Simulation summary

Compound	Symmetry	Case	Method	Remark	Result	experiment
rock-salt HfC	Fm-3m	+1% uniaxial strain along [001]	PBEsol	-	average volume per atom 12 Å^3/atom	-
spinel ZnIn2O4	Fd-3m	+2.4% uniaxial strain along [001]	HSE06@PBE	-	calculated E_gap 2.6 eV	-
ordered In0.5Ga0.5S	P-6m2, no. 187	-	r2SCAN+D3(BJ)	-	B0 33 GPa	-
Mn2HfSr3O9	P4mm, no. 99	biaxial ε∥ = -2.25%, (001) plane	r2SCAN	-	net magnetic moment μ 0.0 μ_B/atom	-
Al2Mg3N4	C2/c, no. 15	-	LDA	doubtful	directional harmonic mean hole mass ⟨1/mh*⟩⁻¹ 0.784 m_e	-
silicon(IV) oxide (SiO2)	C2, no. 5	biaxial ε∥ = -0.75%, (001) plane	PBE	doubtful	directional harmonic mean hole mass ⟨1/mh*⟩⁻¹ 4.746 m_e	-
OsNbLi2O6	R3, no. 146	biaxially strained by +2.4% in the (0001) plane, cell otherwise fixed	PBEsol	-	electronic density of states near the Fermi level (within about 0.2 eV) 0.540 states/eV per atom	-
Sr3ZnIrO6	R-3c	-	PBE	-	calculated E_gap 0.0 eV	-
ordered Sn0.5Si0.5O2	Cmmm, no. 65	biaxial ε∥ = +1%, (001) plane	PBEsol	-	a-axis length 6.337 angstrom; b-axis length 6.499 angstrom; lattice constant c 2.938 angstrom; crystallographic density Dx 5.786 g/cm³; average distance from each atom to its closest neighbor 1.848 angstrom; shortest Si nearest-neighbour distance 1.780 angstrom	-
ordered CoGe0.5Si0.5	P2_1, no. 4	+0.75% [010]/[001] shear strain	LDA	-	strain energy 0.220 meV atom⁻¹; τ_shear 0.863 GPa	-
NiAg2	I4/mmm	-	PBEsol	-	E_form 0.2 eV per atom	-
MgMnSe2	R3m, no. 160	-	HSE06	not the ground state	highest spin moment of any atom 4.438 μ_B	-
GaIn3PAs3	R3m, no. 160	+3% axial strain in the [11-20] direction	GFN1-xTB (tight binding)	-	strain energy 3.396 meV atom⁻¹; uniaxial stress σ (positive in tension) 1.411 GPa	-
AgNbO3	Pm-3m	-	LDA	-	average volume per atom 12 Å^3/atom	AgNbO3 (Pbcm): volume 12.15 Å³/atom (292 K, diffraction)
BiAs3Se3Te3	-	2D sheet	rSCAN	doubtful	CBM depth below vacuum 4.7 eV	-
ordered AlP0.5As0.5	P3m1, no. 156	+1.2% [1-100]/[0001] shear strain	MACE-MPA-0 (machine-learned potential)	-	strain energy 0.303 meV atom⁻¹; τ_shear 0.365 GPa	-